According to SevenNet-l3i5 (machine-learned potential), Ga4AlBP4Sb2 (Cm) has a shear modulus (Hill average) of 31.84 GPa, a Young's modulus (Hill average) of 81.28 GPa, a Poisson's ratio (Hill average) of 0.277, a Vickers hardness (empirical estimate) of 4.808 GPa, a longitudinal speed of sound in a polycrystal of 4.825 km/s and a transverse speed of sound in a polycrystal of 2.682 km/s.

According to DFT-r2SCAN, PtNi3Ta8 (I4122, no. 98) has a volume of 16.0 Å³ per atom.

According to LAK, TaVSi6C8 (Pm) (+1.5% uniaxial strain along [100]) has a magnetic moment of 0.09 μB per atom.

At the DFT-PBEsol level, silver tetracyanoborate (AgBC4N4) (P-43m, no. 215) (remark: doubtful) shows a hole mass (harmonic mean over directions) of 3.954 m_e.

According to DD-r²SCANH, Li2MnCl4 (I-4) (spins up-up-down) has a calculated band gap of 7.95 eV.

At the DFT-HSE06 level, Zn7PbS7Se (P3m1, no. 156) shows a calculated smallest direct gap of 1.760 eV and a median energy of the optical transitions of 6.651 eV.

At the DFT-HSE06 level, Ti2Sn (P63/mmc) shows a volume of 17.9 Å³ per atom. As measured, it has a volume of 17.81 Å³/atom (diffraction).

According to vdW-DF, Pb2La4O (I4/mmm, no. 139) (on the lattice of La4Sn2O) (remark: doubtful: the average over energy may be far from the value at the Fermi level itself, and can even change the other way) has a density of states within about 0.2 eV of the Fermi level of 1.247 states/eV per atom.

According to SCAN, AuSrS2 (C2/m, no. 12) (remark: doubtful: it includes the strain energy of another functional's geometry) has a formation energy of -1.30 eV per atom.

According to DFT-PBEsol, NpOSe (P4/nmm, no. 129) has a volume of 16.6 Å³ per atom. Experiment gives NpOSe (P4/nmm) a volume of 17.31 Å³/atom (100 K, diffraction).

At the r²SCAN+D3(BJ) level, SnTi2Hf2S10 (C2/m, no. 12) (+0.8% biaxial strain in the (100) plane) (remark: doubtful) shows an electron effective mass of 0.76 electron masses.

According to PET-OMat-S+D3(BJ) (machine-learned potential), RhTeBr (C2/m, no. 12) (remark: without LO-TO splitting) has a highest zone-center phonon of 235 cm⁻¹.